DFT results

Al2As3In3Sb2 (No. 160); PET-OMat-S (machine-learned potential); volume: 29.8 Å³/atom
β-NaFeO2-type zinc germanium nitride; DFT-PBEsol (remark: without LO-TO splitting); highest zone-center phonon: 761 cm-1 [measured: highest zone-centre phonon 785.9 cm⁻¹ (single crystal, polarized micro-Raman)]
BiFeSbTe4, isolated sheet; DFT-PBEsol; work function: 4.37 eV
Hf2O7Sr3 (No. 139), in the Sr3Ti2O7 lattice; DFT-r2SCAN; electron effective mass: 0.46 m_e